DFT results

When rhombohedral CdHg2S2Se in #160 (-2.25% biaxial strain in the (0001) plane) is calculated with GGA-PBEsol, the volume is 25.8 Å³ per atom.
We ran GGA-PBEsol on orthorhombic PdNiPtSi2 in #26 (+1.2% biaxial strain in the (100) plane) and found that its volume is 13.2 Å³ per atom.
When orthorhombic VW2Si6 in #71 (at 12 GPa) is calculated with r²SCAN, the volume is 12.5 Å³ per atom.
We ran r²SCAN on trigonal Sr3Ga3Ge2TaO14 in #150 (+3% biaxial strain in the (0001) plane) and found that its volume is 14.1 Å³ per atom.
When monoclinic IrSi in #14 (+1.2% biaxial strain in the (001) plane) is calculated with HSE, the volume is 13.7 Å³ per atom. Experimentally, unstrained IrSi (Pnma) has a volume of 13.99 Å³/atom (diffraction).
We ran GGA-PBEsol on trigonal CsGeBiBr6 in #149 and found that its volume is 40.7 Å³ per atom.
When TiIr in P4/mmm (-2.4% uniaxial strain along [001]) is calculated with TPSS, the volume is 14.8 Å³ per atom. Experiment gives unstrained TiIr (P4/mmm) a volume of 14.74 Å³/atom (diffraction).
When monoclinic HfMnAu6 in #12 is calculated with PET-OMat-S (machine-learned potential), the volume is 17.8 Å³ per atom.
We ran HSE on hexagonal CaCdPH in #186 (-2% biaxial strain in the (0001) plane) and found that its volume is 18.8 Å³ per atom.
We ran PET-MAD-S 1.6 (machine-learned potential) on orthorhombic Al4NAs3 in #38 (at 8 GPa) and found that its volume is 17.7 Å³ per atom.
When tetragonal AgScSe2 in #84 is calculated with GGA-PBEsol, the volume is 29.1 Å³ per atom.
When orthorhombic Ba2AuN in #63 (-2% biaxial strain in the (001) plane) is calculated with GGA-PBEsol, the volume is 25.5 Å³ per atom.
We ran GGA-PBEsol on CrNiCo4Al2 in R-3m and found that its volume is 11.1 Å³ per atom.
We ran r²SCAN on rhombohedral PtCo3Ga4 in #146 and found that its volume is 13.0 Å³ per atom.
We ran GGA-PBEsol on SrCaFeGeO6 in I-4m2 and found that its volume is 10.8 Å³ per atom.
We ran r²SCAN on tetragonal CaPt2AlSn in #129 (+2% uniaxial strain along [110]) and found that its volume is 20.4 Å³ per atom.